First-principles data

With r²SCAN+rVV10, we obtain for Cs3AtO4 in Imm2 a formation energy of -1.2 eV per atom. Calculations on NaBNH5 in Pbca with r²SCAN+rVV10 yield a size of the B NMR quadrupolar coupling CQ of 0.171 MHz, a highest NQR transition frequency for B of 0.097 MHz, a N-site Vzz of -7.78 ×10²¹ V/m², an EFG asymmetry parameter η at the N site of 0.36, a size of the N NMR quadrupolar coupling CQ of 3.85 MHz and a highest NQR transition frequency for N of 3.23 MHz. Calculations on Ni2CaB2 in C2/c with r2SCAN yield a V/N of 12 A^3/atom. With r2SCAN, we obtain for ZnCaBa2 in P4/mmm a V/N of 44 A^3/atom. Calculations on IrVSi in Pnma with r2SCAN yield a n(V 3d) per atom summed over filled states of 3.9, a normalized first moment of the occupied V 3d projected density of states about EF of -1.79 eV, a n(Ir 5d) per atom summed over filled states of 8.1, a normalized first moment of the occupied Ir 5d projected density of states about EF of -3.91 eV, a n(Si 3p) per atom summed over filled states of 3.0 and a normalized first moment of the occupied Si 3p projected density of states about EF of -4.57 eV. Calculations on C4H4Br2O2 in Pbca with r²SCAN+rVV10 yield a theoretical direct gap Eg^dir of 1.94 eV. Calculations on MoZnSr2O6 in C2/m with HSE06 yield a theoretical electronic band gap of 3.6 eV. Experimentally, MoZnSr2O6 (I4/m) has a band gap of 2.7 eV (powder, diffuse reflectance). With r²SCAN+rVV10, we obtain for Eu2SBr2 in R-3m a convex hull distance ΔE_hull of 57 meV per atom, a crystal binding energy relative to isolated atoms of 4.50 eV per atom and a theoretical density of 5.38 g/cc. Calculations on MnEu2SbO7 in Imma with HSE06 yield a largest sphere-integrated Eu moment magnitude of 5.89 μ_B and a largest sphere-integrated Mn moment magnitude of 3.39 μ_B. With r2SCAN, we obtain for Ni2CoGa in I4/mmm a local magnetic moment on Ni of 0.37 μ_B, a local magnetic moment on Co of 1.70 μ_B and a local magnetic moment on Ga of -0.04 μ_B. With r²SCAN+U, we obtain for VFeSbO6 in P42nm an energy offset ΔE to the next same-spin valence band of 0.00 eV. Calculations on Ag4MgMo2Te8O24 in P1 with HSE06 yield a largest sphere-integrated Mo moment magnitude of 0.42 μ_B.